Simulation summary

Al₄CuPt (R3̄m) | MACE-MPA-0 (machine-learned potential) | lowest optical phonon at the zone centre (negative if imaginary): 83.81 cm⁻¹
AgGaHg₂SSe₃ (Cm) | PET-OMAD-S (machine-learned potential) | shear modulus (Hill average): 16.06 GPa | Young's modulus (Hill average): 43.82 GPa | highest zone-centre vibration of the computed cell: 308.9 cm⁻¹ | energy of mixing from AgHg2GaSe4 and AgHg2GaS4 in the I-42m structure: 2.272 meV/atom | Poisson's ratio (Hill average): 0.365 | longitudinal speed of sound in a polycrystal: 3.308 km/s
Hf2SnS4Se2 (Cm) | vdW-DF-C09 (remark: doubtful) | mean electron effective mass: 0.67 m_e
Cd₂Hg₃STe₄ (Cm) | Stillinger-Weber (force field) | volume: 31.8 Å³/atom
AlAuCaLi (Cmc2₁) | rev-vdW-DF2 (remark: doubtful: it includes the strain energy of another functional's geometry) | formation energy: -0.55 eV/atom
Be2CdZnTe2Se2 (Pmm2) | PBEsol (remark: doubtful) | static dielectric constant: 10.4
Mn2CdGe (I4mm) | PET-OMat-S (machine-learned potential) (remark: without LO-TO splitting) | highest zone-center phonon frequency: 241 cm-1
Cd₃Mg₂SSe₄ (R3m), +1.5% biaxial strain in the (0001) plane, other dimensions held | r2SCAN | static dielectric constant: 8.7
Al₂As₂InP (Imm2) | PBEsol | volume: 23.6 Å³/atom
HgMg₃S₂Se₂ (Pmm2) | LDA | calculated smallest direct gap: 1.194 eV
BaGeMn (P4/nmm), -3% biaxial strain in the (100) plane | PET-OMat-S (machine-learned potential) (remark: without LO-TO splitting) | highest zone-center phonon frequency: 253 cm-1
Cu₄NiTa (F4̄3m) | PBEsol+DMFT | calculated band gap: 0.00 eV
MgAl2Se4 (I-42m) | r²SCAN+D3(BJ) | lowest optical phonon at the zone centre (negative if imaginary): 93.60 cm⁻¹ | mean electronic relative permittivity: 5.022 | long-wavelength refractive index (mean over directions): 2.241 | birefringence (extraordinary less ordinary index): -0.074
Cu₄P₃Rb (R3̄m) | HSE06 | lowest optical phonon at the zone centre (negative if imaginary): 58.19 cm⁻¹
cubic double perovskite Ba₂O₆WZn, +1.2% biaxial strain in the (110) plane | r²SCAN+SOC | volume: 13.6 Å³/atom; vs expt.: unstrained Ba2O6WZn (Fm-3m): volume = 13.37 Å³/atom (diffraction)
NiSn₄ (I4/mmm), -2.4% biaxial strain in the (001) plane | r2SCAN | lowest optical phonon at the zone centre (negative if imaginary): 42.52 cm⁻¹
ordered W₀.₅Mo₀.₅Rh (Pmm2) | LDA (remark: doubtful) | mean Fermi velocity: 4.983 10⁵ m/s
In₂MgO₆Sn (R3), +1% uniaxial strain along [1-100], other dimensions held | PBEsol (remark: without LO-TO splitting) | highest zone-center phonon frequency: 602 cm-1
Au₂CaSn₂Sr (P3̄m1) | r2SCAN | volume: 25.5 Å³/atom
KLiO (I4/mmm) | r²SCAN+rVV10 | calculated band gap: 1.87 eV
Ca₂HfO₆Sn (C2/m) | r²SCAN+rVV10 | volume: 12.6 Å³/atom
Bi₂O₇Te₂ (C2/m) | r2SCAN | mean electron effective mass: 0.69 m_e
HfMoNb₂ (P4/mmm) | r2SCAN | lowest optical phonon at the zone centre (negative if imaginary): 101.5 cm⁻¹
HS₂Ta (R3m) | rev-vdW-DF2 | volume: 15.1 Å³/atom